Simulation summary

Crystal; Symmetry; System; Functional; Remark; Result; measured
MgHfZrIn; Pmmm; -; PET-OMat-S (machine-learned potential); -; energy of mixing ΔE_mix (reference states: MgZr2In and MgHf2In, both in space group P4/mmm) -4.304 meV/atom; -
ZrTaAlC; P63mc; -; HSE12s; -; N(E) within ~0.2 eV of E_F 0.289 states/eV per atom; -
SrNbNO2; I4cm; -; HSE06; -; calculated energy gap 2.77 eV; SrNbNO2 (alloy, I4/mcm): band gap 1.9 eV (optical absorption edge)
Zr2S3; C2/m; -; PBEsol; -; N(E) within ~0.2 eV of E_F 0.446 states/eV per atom; -
Hg2AsCl2; C2/m; -; r²SCAN; -; "lattice parameter along the a axis 14.10 Å; unit cell dimension b 8.298 Å; length of lattice vector c 9.000 Å"; -
Mg6Si2N; Fm-3m; -; LDA; doubtful: it includes the strain energy of another functional's geometry; ΔH_f -0.33 eV atom⁻¹; -
Hf2ZnIn(1 1 0) surface; P4/mmm; 8.5 Å thick layer; PBEsol; -; N(E) within ~0.2 eV of E_F 0.934 states/eV per atom; -
KCuC2; P42/mmc; neutral K vacancy, 32-atom cell; r²SCAN; -; "average displacement of first-nearest-neighbor atoms away from the defect site 0.143 Å; maximum host-atom displacement Δr_max 0.355 Å"; -
InGa3Al2N6(1 0 0) surface; C2; 4.8 Å thick layer; r2SCAN+D3(BJ); -; ionization potential (IP) 5.73 eV; -
CsCoF3(11-20) surface; P63/mmc; 12.5 Å thick layer; r²SCAN; doubtful: the cell isn't fully relaxed; maximum local spin moment 2.675 Bohr magnetons; -
YSc4Pd5(1 1 0) surface; P4/mmm; 9.4 Å thick layer; BEEF-vdW; doubtful; N(E) within ~0.2 eV of E_F 0.755 states/eV per atom; -
A15 Nb3Te; -; -; r²SCAN; -; N(E) within ~0.4 eV of E_F 0.512 states/eV per atom; -
Pd3AgAu4In4; P3m1; -; r²SCAN; -; N(E) within ~0.4 eV of E_F 0.320 states/eV per atom; -
MgYLuNi9; R3m; -; r²SCAN; -; "longitudinal acoustic velocity (polycrystalline average) 5.380 km s⁻¹; transverse acoustic velocity v_T in polycrystalline form 2.869 km s⁻¹; Debye temperature Θ_D from the average sound velocity 402.0 K"; -
WRu2Ga(1 1 0) surface; P4/mmm; 4.2 Å thick layer; PBEsol; -; electron work function 4.91 eV; -
MgS(10-10) surface; P63mc; 10.4 Å thick layer; r²SCAN; -; "mean NN distance 2.362 Å; height difference between the highest and lowest nuclei in the film 10.10 Å; shortest nearest-neighbor distance 2.257 Å"; -
AgPbSeF(1 0 0) surface; P4/nmm; 8.2 Å thick layer; r²SCAN; -; calculated energy gap 1.66 eV; -
IrCo2Pt; P4/nmm; -; HSE06; -; "N(E) within ~0.2 eV of E_F 0.458 states/eV per atom; spin polarization near E_F -39.59 %"; -
K2CdGeSe4; I-4; (100) surface, 3.8 Å film; HSE06; -; "mean NN distance 2.675 Å; height difference between the highest and lowest nuclei in the film 2.164 Å; shortest nearest-neighbor distance 2.412 Å"; -
Zr2Ir3PtSi4; C222; Zr-site Hf (Hf(Zr)), substituted fraction x = 1/6; HSE06; -; ΔE_sub 0.41 eV; -
ScSb3Se4Te2; -; sheet; r²SCAN; -; "lattice parameter along the a axis 4.066 Å; unit cell dimension b 7.160 Å; thickness between the outermost atoms 6.870 Å"; -
Ca2Ni3As4; P4mm; Pb substituting for As (5-fold site), 1 in 16; PBEsol; -; N(E) within ~0.4 eV of E_F 0.509 states/eV per atom; -
CuPN2; I-42d; Cu-site Ru (Ru(Cu)), x_Ru = 10%; r²SCAN; doubtful: the run may have ended in a false, metastable or unconverged electronic or spin state; "calculated widest DOS gap near the Fermi level E_F 0.454 eV; calculated energy gap between occupied and unoccupied states 0.000 eV"; -
WC-type HfS; P-6m2; -; r2SCAN+SOC; doubtful: it includes the strain energy of another functional's geometry; ΔH_f -1.71 eV atom⁻¹; -